First-principles data

At the GGA-PBEsol level, hexagonal lanthanum sesquioxide in P-3m1 shows a shear modulus (Hill average) of 44.10 GPa, a Young's modulus (Hill average) of 118.3 GPa, an elastic constant C11 of 216.8 GPa, an elastic constant C12 of 131.1 GPa and an elastic constant C13 of 86.77 GPa. At the MACE-MPA-0 (machine-learned potential) level, Al3Ga3N2As4 in P3m1 shows a shear modulus (Hill average) of 27.25 GPa, a Young's modulus (Hill average) of 72.97 GPa, an elastic constant C11 of 97.91 GPa, an elastic constant C12 of 57.81 GPa, an elastic constant C13 of 57.57 GPa and an elastic constant C33 of 149.3 GPa. According to Stillinger-Weber (force field), HgZn3SeTe3 in R3m has a shear modulus (Hill average) of 19.53 GPa, a Young's modulus (Hill average) of 52.20 GPa, an elastic constant C11 of 77.81 GPa, an elastic constant C12 of 39.80 GPa, an elastic constant C13 of 39.05 GPa and an elastic constant C33 of 88.80 GPa. At the EAM (force field) level, Al3Cu in Pm-3m shows a shear modulus (Hill average) of 39.93 GPa, a Young's modulus (Hill average) of 106.2 GPa, an energy relative to the C2/m structure of -2.44 meV/atom, a Poisson's ratio (Hill average) of 0.330, a longitudinal speed of sound in a polycrystal of 6.383 km/s and a transverse speed of sound in a polycrystal of 3.219 km/s. At the GGA-PBEsol level, Ga3AsSb2 in Imm2 (keeping the In3AsSb2 lattice) shows a shear modulus (Hill average) of 23.68 GPa, a Young's modulus (Hill average) of 49.21 GPa, a Poisson's ratio (Hill average) of 0.039, a longitudinal speed of sound in a polycrystal of 3.310 km/s, a transverse speed of sound in a polycrystal of 2.293 km/s and an elastic Debye temperature of 232.8 K. According to GGA-PBE, cadmium monosulfide in F-43m (keeping the CdSe lattice) has a shear modulus (Hill average) of 18.03 GPa, a Young's modulus (Hill average) of 44.36 GPa, an elastic constant C11 of 43.58 GPa, an elastic constant C12 of 19.32 GPa and an elastic constant C44 of 23.52 GPa. As measured, unstrained CdS (P63mc) has a shear modulus of 15 GPa and a Young's modulus of 45 GPa. At the PET-OMat-S (machine-learned potential) level, HfZrTaN3 in P21/m shows a shear modulus (Hill average) of 111.5 GPa, a Young's modulus (Hill average) of 293.6 GPa, a Poisson's ratio (Hill average) of 0.317, a longitudinal speed of sound in a polycrystal of 5.920 km/s, a transverse speed of sound in a polycrystal of 3.066 km/s and an elastic Debye temperature of 452.7 K. According to r²SCAN, NiLi2O2 in Immm has a shear modulus (Hill average) of 58.00 GPa, a Young's modulus (Hill average) of 147.8 GPa, a Poisson's ratio (Hill average) of 0.275, a longitudinal speed of sound in a polycrystal of 7.032 km/s and a transverse speed of sound in a polycrystal of 3.920 km/s. At the GFN1-xTB (tight binding) level, elemental silicon shows a shear modulus (Hill average) of 46.80 GPa, a Young's modulus (Hill average) of 118.4 GPa, an elastic constant C11 of 129.1 GPa, an elastic constant C12 of 61.46 GPa, an elastic constant C44 of 58.19 GPa and a Poisson's ratio (Hill average) of 0.265. Experiment gives it a shear modulus of 63.7 GPa (diamond cubic, 300 K, square root of c44(c11-c12)/2 from single-crystal constants), a Young's modulus of 160 GPa (diamond), a C11 of 165.64 GPa (diamond, single crystal), a C12 of 64 GPa (single crystal, 300 K), a C44 of 80 GPa (single crystal, 300 K) and a Poisson's ratio of 0.27 (diamond, single crystal, 300 K). At the MACE-MPA-0 (machine-learned potential) level, TiCo in Pm-3m (keeping the CoFe lattice) shows a shear modulus (Hill average) of 39.69 GPa, a Young's modulus (Hill average) of 112.9 GPa, an elastic constant C11 of 256.4 GPa, an elastic constant C12 of 233.2 GPa, an elastic constant C44 of 84.53 GPa and a Poisson's ratio (Hill average) of 0.422. In the lab, unstrained TiCo (Pm-3m) shows a shear modulus of 54 GPa, a Young's modulus of 143 GPa, a C11 of 203 GPa (rectangular parallelepiped resonance), a C12 of 129 GPa (rectangular parallelepiped resonance) and a C44 of 68 GPa (rectangular parallelepiped resonance). According to MACE-MPA-0 (machine-learned potential), CrLaTeO6 in P-31m has a shear modulus (Hill average) of 25.72 GPa, a Young's modulus (Hill average) of 68.95 GPa, a highest zone-centre vibration of the computed cell of 597.4 cm⁻¹, an energy relative to the P-31c order of 255.2 meV/atom, a Poisson's ratio (Hill average) of 0.340 and a longitudinal speed of sound in a polycrystal of 4.483 km/s. According to SevenNet-0 (machine-learned potential), Ru3VZr2Si3 in Amm2 has a shear modulus (Hill average) of 46.06 GPa, a Young's modulus (Hill average) of 127.6 GPa, a Poisson's ratio (Hill average) of 0.385, a longitudinal speed of sound in a polycrystal of 5.749 km/s, a transverse speed of sound in a polycrystal of 2.484 km/s and an elastic Debye temperature of 336.2 K. According to rigid-ion Morse (force field), Zn5MgO6 in Cm has a shear modulus (Hill average) of 37.52 GPa, a Young's modulus (Hill average) of 103.6 GPa, a Poisson's ratio (Hill average) of 0.381, a longitudinal speed of sound in a polycrystal of 6.068 km/s, a transverse speed of sound in a polycrystal of 2.663 km/s and an elastic Debye temperature of 394.4 K. At the PET-OMat-S (machine-learned potential) level, Ni2PdCo in R3m shows a shear modulus (Hill average) of 83.68 GPa, a Young's modulus (Hill average) of 217.9 GPa, an elastic constant C11 of 320.0 GPa, an elastic constant C12 of 132.4 GPa, an elastic constant C13 of 102.2 GPa and an elastic constant C33 of 335.8 GPa. According to PET-OMat-S (machine-learned potential), zinc telluride has a shear modulus (Hill average) of 18.65 GPa, a Young's modulus (Hill average) of 48.59 GPa, an elastic constant C11 of 55.90 GPa, an elastic constant C12 of 33.50 GPa, an elastic constant C44 of 26.26 GPa and a Poisson's ratio (Hill average) of 0.302. Measurements on ZnTe (F-43m) find a shear modulus of 23.5 GPa, a Young's modulus of 61.3 GPa (bulk sample, nanoindentation), a C11 of 71.3 GPa (cubic), a C12 of 40.7 GPa (cubic), a C44 of 30.8 GPa (cubic) and a Poisson's ratio of 0.3 (isotropic average of measured elastic constants). At the PET-OMat-S (machine-learned potential) level, TiSi4C5 in I-4m2 shows a shear modulus (Hill average) of 96.00 GPa, a Young's modulus (Hill average) of 246.9 GPa, an elastic constant C11 of 422.6 GPa, an elastic constant C12 of 29.13 GPa, an elastic constant C13 of 121.6 GPa and an elastic constant C33 of 340.1 GPa.